Calculated properties

GW (G₀W₀@PBE) gives magnesium silicon nitride [R3m] a calculated lowest direct band-gap energy E_dir of 3.009 eV. In the lab, MgSiN2 (Pna21) shows a smallest direct gap of 6.35 eV (film, optical transmittance).
DFT (LDA) predicts that BaSrCoNiO5 [Pmmm] has a magnetic moment per atom of 0.41 μ_B/atom.
GW (G₀W₀@PBE) gives gallium mononitride a calculated band-gap energy of 2.90 eV. Experiment gives it a band gap of 3.42 eV (wurtzite).
DFT-PBEsol gives ordered Si0.75Ge0.25O2 [C2] a CBM effective mass of 0.60 mₑ.
DFT-PBE predicts that Cr3Mn3Zn2C2 (chromium manganese zinc carbide) [P-4m2] has a DOS near E_F (about ±0.2 eV) of 0.846 states/eV per atom, a spin polarisation near the Fermi level of 19.56 %, a largest local spin magnetic moment μ_spin of 2.396 μB and a relative energy vs. P4mm ordering of -4.738 meV/atom.
PET-MAD-S 1.6 (machine-learned potential) predicts that CoNiSi4 (cobalt nickel silicide) [R-3m] (+1% biaxial strain in the (10-10) plane) has an energy relative to the unstrained structure of 2.235 meV/atom and a ⟨σ_∥⟩ (tension positive) of 2.750 GPa.
MACE-MPA-0 (machine-learned potential) gives Sr2TaSnO6 [Fm-3m] a mean atomic volume of 13.7 Å3/atom.
PET-OMat-S (machine-learned potential) gives Ba2Fe2OS2F2 [I4/mmm] a mean atomic volume of 19.0 Å3/atom. As measured, it has a volume of 18.03 Å³/atom (diffraction).
SCAN predicts that Bi3AlO6 [Cm] (remark: doubtful) has a harmonic mean of the directional hole effective masses of 0.894 mₑ.
DFT-PBEsol predicts that Pb2HfSnO6 (lead hafnium tin oxide) [P4/mmm] has a CBM effective mass of 0.29 mₑ.
revTPSS predicts that intermetallic NbAl2 [Fm-3m] has a DOS near E_F (about ±0.2 eV) of 1.078 states/eV per atom.
DFT-PBE predicts that intermetallic Nb2VRe [P2/m] (+1% uniaxial strain along [010]) has a DOS near E_F (about ±0.2 eV) of 0.738 states/eV per atom and an average band velocity magnitude at E_F of 5.137 10⁵ m/s.
DFT (LDA) gives Ge2InSbTe5 [R3m] (remark: doubtful: it includes the strain energy of another functional's geometry) a formation energy per atom of -0.11 eV per atom.
DFT-PBE gives ordered W0.5Mo0.5N [P3m1] (P3m1 order with 6% unlike pairs) a DOS near E_F (about ±0.4 eV) of 0.367 states/eV per atom.
PET-OMat-S (machine-learned potential) predicts that Ni2VSi (nickel vanadium silicide) [Pmm2] has an incompressibility of 195 GPa.
HSE06@PBE predicts that WMo3S6Se2 [Cm] has a calculated lowest direct band-gap energy E_dir of 1.993 eV.
HSEsol predicts that 2H-molybdenum(IV) telluride (at 1 GPa) has a calculated lowest direct band-gap energy E_dir of 1.499 eV. When MoTe2 (P63/mmc) is measured, the smallest direct gap is 1.06 eV (roughly, as the A exciton's energy, at an unstated temperature, by spectroscopic ellipsometry, on exfoliated multilayer flakes).
revPBE predicts that MoGeSi [Cmmm] (+1.2% uniaxial strain along [001]) has a DOS near E_F (about ±0.2 eV) of 0.137 states/eV per atom.
MACE-MPA-0 (machine-learned potential) gives LiCuH2 (lithium copper hydride) [P4/mmm] a lowest zone-centre optic mode frequency (negative when imaginary) of -440.6 1/cm.
DFT-PBEsol gives Sr2TiSnO6 [Fm-3m] a lattice constant a of 7.952 Å, a mass density of 5.784 g/cc and a mean NN distance of 2.122 Å.
DFT-PBE gives gallium(III) antimonide (-1.5% biaxial strain in the (111) plane) (remark: without LO-TO splitting) a highest optical phonon frequency at Γ of 218 1/cm. When unstrained GaSb (zinc blende, F-43m) is measured, the highest zone-centre phonon is 225.6 cm⁻¹ (Raman scattering).
DFT-PBE predicts that rock-salt YSe [Fm-3m] (at 0.5 GPa) has a DOS near E_F (about ±0.2 eV) of 0.515 states/eV per atom and an average band velocity magnitude at E_F of 8.196 10⁵ m/s.
PET-OMat-S (machine-learned potential) gives intermetallic PtPdNi2 [R3m] a formation energy per atom of 0.01 eV per atom.
DFT-PBE gives VSn2 [Fddd] a DOS near E_F (about ±0.4 eV) of 0.726 states/eV per atom.